1. GeHf5N8 in I-4, -0.75% biaxial strain in the (001) plane: DFT (PBE) average volume per atom 15 Å^3/atom
2. GaBN2 in Pmm2: MACE-MPA-0+D3(BJ) (machine-learned potential) average volume per atom 12 Å^3/atom
3. LiLaPbP2 in Pmmm: PET-OMAD-S (machine-learned potential) average volume per atom 22 Å^3/atom
4. W3Nb in Cmmm: DFT (PBEsol) average volume per atom 16 Å^3/atom
5. Ni2AsBr in P-6m2, at 10 GPa: DFT (PBEsol) average volume per atom 14 Å^3/atom
6. CaGeS2 in R-3m: DFT (PBEsol) average volume per atom 21 Å^3/atom
7. InGa5P3As3 in Cm: GFN1-xTB (tight binding) average volume per atom 23 Å^3/atom
8. NbMoN2 in P-3m1: DFT (PBE) average volume per atom 11 Å^3/atom
9. BAs in P63/mmc: DFT (r2SCAN) average volume per atom 12 Å^3/atom [experiment: BAs (F-43m): volume = 13.63 Å³/atom (diffraction)]
10. Nb6Fe8Ni8Si7 in Fm-3m: DFT (PBE) average volume per atom 12 Å^3/atom
11. La2MnFeO6 in R-3, uniaxial strain ∥ [0001]: +2%: PET-OMat-S (machine-learned potential) (remark: not the ground state) average volume per atom 13 Å^3/atom
12. Zr3WMo2N6 in P3m1, at 5 GPa: DFT (PBE) average volume per atom 11 Å^3/atom
13. CsLiO in P63/mmc: DFT (PBE) average volume per atom 18 Å^3/atom
14. MgZn3S2Se2 in Amm2: DFT (LDA) average volume per atom 21 Å^3/atom
15. Ru2PtNi in P4/mmm: SevenNet-l3i5 (machine-learned potential) average volume per atom 14 Å^3/atom
16. Pt3PdGeSi3 in Pm, -0.5% equibiaxial strain in (010): rev-vdW-DF2 average volume per atom 16 Å^3/atom